Computed values

Q: What does r2SCAN meta-GGA give for Ag2ZnSiS4 (I-42m)?
A: The volume is 20.8 Å³ per atom.

Q: What does PBEsol+D3(BJ) give for SrCu3Ag2 (Imm2, No. 44)?
A: The volume is 16.5 Å³ per atom.

Task: estimate the PBEsol+SOC result for As3BN4 (P-43m).
Answer: volume 11.7 Å³ per atom

Task: estimate the r2SCAN meta-GGA result for Y2PtCu (Fm-3m).
Answer: volume 20.9 Å³ per atom

Q: What does DFT (PBEsol) give for FeMn4Ge3 (P4/mmm, No. 123)?
A: The volume is 11.9 Å³ per atom.

In experiments on unstrained As2Te3 (C2/m), the volume is 28.47 Å³/atom (diffraction).
Task: estimate the DFT-LDA result for alpha-As2Te3 (C2/m, No. 12) (-1.5% uniaxial strain along [001]).
Answer: volume 26.4 Å³ per atom

Experimentally, CdSe (P63mc) has a volume of 28.05 Å³/atom (diffraction).
Q: What does HSE06 hybrid DFT give for CdSe (R3m)?
A: The volume is 29.0 Å³ per atom.

Q: What does r2SCAN meta-GGA give for Cu2In3 (P-3m1, No. 164)?
A: The volume is 19.2 Å³ per atom.

Q: What does AM05 give for Cd3HgSb4As4 (R3m, No. 160) (+3% biaxial strain in the (0001) plane)?
A: The volume is 25.5 Å³ per atom.

Q: What does SevenNet-0 (machine-learned potential) give for BaSrPb2Sb2O (Imm2, No. 44)?
A: The volume is 31.1 Å³ per atom.

In experiments on NiTa2O6 (P42/mnm), the volume is 11.33 Å³/atom (diffraction).
Q: What does HSE06 hybrid DFT give for NiTa2O6 (C2/m, No. 12)?
A: The volume is 12.1 Å³ per atom.

Task: estimate the r2SCAN+rVV10 result for NiGe2 (Pnnm, No. 58).
Answer: volume 15.2 Å³ per atom